Computed values

- Y4AuAsSe2 (space group P2/m, monoclinic): SevenNet-l3i5 (machine-learned potential) (remark: without LO-TO splitting) highest Γ-point phonon frequency 179 1/cm
- CuSbTe2 (space group Amm2, orthorhombic): PET-MAD-S 1.6 (machine-learned potential) (remark: without LO-TO splitting) highest Γ-point phonon frequency 170 1/cm
- Co5GaAs (space group P4/mmm): PET-OMat-S (machine-learned potential) (remark: without LO-TO splitting) highest Γ-point phonon frequency 295 1/cm
- gray As, -2.4% (0001) biaxial strain: PET-OMat-S+D3(BJ) (machine-learned potential) (remark: doubtful: it relaxed to a cell whose proportions differ from the given one's by over 8%; without LO-TO splitting) highest Γ-point phonon frequency 258 1/cm; vs measured: unstrained As (R-3m): highest zone-centre phonon 255.7 cm⁻¹ (single crystal, Raman scattering at room temperature)
- cubic Laves phase Au2Pb, -1% (001) biaxial strain: PET-OMat-S (machine-learned potential) (remark: without LO-TO splitting) highest Γ-point phonon frequency 169 1/cm
- B2 AgSc, +0.5% (001) biaxial strain: PBEsol (remark: without LO-TO splitting) highest Γ-point phonon frequency 167 1/cm
- C24H12Cl4N4O2S8 (space group P-1, triclinic), under an applied pressure of 2 GPa: rVV10 (remark: without LO-TO splitting) highest Γ-point phonon frequency 3212 1/cm
- Al5As4Sb (space group Imm2): PET-MAD-S 1.6 (machine-learned potential) (remark: without LO-TO splitting) highest Γ-point phonon frequency 369 1/cm
- GdCdGa (space group P63/mmc): SevenNet-l3i5 (machine-learned potential) (remark: without LO-TO splitting) highest Γ-point phonon frequency 175 1/cm
- C2H3AuClN (space group P2_1/m, monoclinic): HSE06+D3(BJ) (remark: without LO-TO splitting) highest Γ-point phonon frequency 3149 1/cm
- FeCu3Ni3 (space group I4mm, tetragonal): PET-OMat-S (machine-learned potential) (remark: without LO-TO splitting) highest Γ-point phonon frequency 276 1/cm
- Ca2TaPt4Si3 (space group P-4m2, tetragonal): SevenNet-0 (machine-learned potential) (remark: without LO-TO splitting) highest Γ-point phonon frequency 368 1/cm
- C24H10F24N10Ir2 (space group P-1): rVV10 (remark: without LO-TO splitting) highest Γ-point phonon frequency 3224 1/cm
- FeSn2 (space group Fddd, orthorhombic): PBEsol (remark: without LO-TO splitting) highest Γ-point phonon frequency 221 1/cm
- InGaAlAs3 (space group P3m1, trigonal): GFN1-xTB (tight binding) (remark: without LO-TO splitting) highest Γ-point phonon frequency 341 1/cm
- NiAg5In4 (space group C2/m, monoclinic): PBEsol (remark: without LO-TO splitting) highest Γ-point phonon frequency 218 1/cm